Task: estimate the PBEsol result for Sc3Zr [I4/mmm].
Answer: calculated band-gap energy 0.00 eV

As measured, YCuOSe (P4/nmm) has an optical gap of 2.58 eV (tetragonal, powder, direct, diffuse reflection).
Q: What does revPBE0 give for YCuOSe [P4/nmm, tetragonal]?
A: The calculated band-gap energy is 3.19 eV.

As measured, unstrained SiC (4H, P63mc) has a band gap of 3.2 eV (scanning tunnelling spectroscopy).
Task: estimate the GW (G₀W₀@r²SCAN) result for SiC [P-6m2] (-1% uniaxial strain along [0001]).
Answer: calculated band-gap energy 2.58 eV

Task: estimate the PBEsol result for MgAuZn₂Se₄ [I-42m, tetragonal] (+2.4% biaxial strain parallel to (001), zero out-of-plane strain).
Answer: calculated band-gap energy 0.00 eV